First-principles data

w-BN by r2SCAN → elastic stiffness c33 1064 GPa, elastic stiffness c44 348.6 GPa, Poisson's ratio νH in the Hill approximation 0.116, Vickers hardness (empirical model) 60.98 GPa, aggregate compressional wave velocity VP 16.33 km/s, transverse wave speed cT in a polycrystalline solid 10.77 km/s; vs experiment: Knoop hardness = 3400 kgf/mm², or 33.34 GPa (wurtzite), longitudinal speed of sound = 16 km/s (wurtzite, orientational average, inelastic X-ray scattering), transverse speed of sound = 11450 m/s (wurtzite, orientational average, inelastic X-ray scattering); BN (cubic, F-43m): Poisson's ratio = 0.121 (298 K, isotropic aggregate average from single-crystal elastic constants)
Zr2VN3 in P-6m2 by LDA → theoretical E_gap 0.00 eV
MnCo4 in R-3m by PBEsol (remark: doubtful) → mean atomic volume 10.2 Å³/atom
CuTe in Fm-3m by MS2 (remark: doubtful: it includes the strain energy of another functional's geometry) → formation energy 0.00 eV per atom; vs experiment: CuTe (Pmmn): formation enthalpy = -23.19 kJ/mol, or -0.1202 eV/atom (powder, 298 K, high-speed emf)
rutile TiO2 in P4_2/mnm, No. 136, +2.25% (001) biaxial strain, out-of-plane dimension fixed by PBE → theoretical E_gap 1.86 eV; vs experiment: unstrained TiO2 (rutile, P42/mnm): band gap = 3.0 eV (bulk)
AlGaZnO4 in R3m by PBEsol → mass density 5.186 g/cm^3, mean nearest-neighbour distance 1.926 Å, lattice constant a 3.124 Å, cell length c 25.70 Å, average Al-site bond length (6 nearest neighbors) 2.019 Å
GeNiSi in F-43m, No. 216 by PBEsol → formation energy -0.30 eV per atom
MgZnO2 in P-4m2, No. 115, pressure: 12 GPa by PBEsol → mean atomic volume 11.0 Å³/atom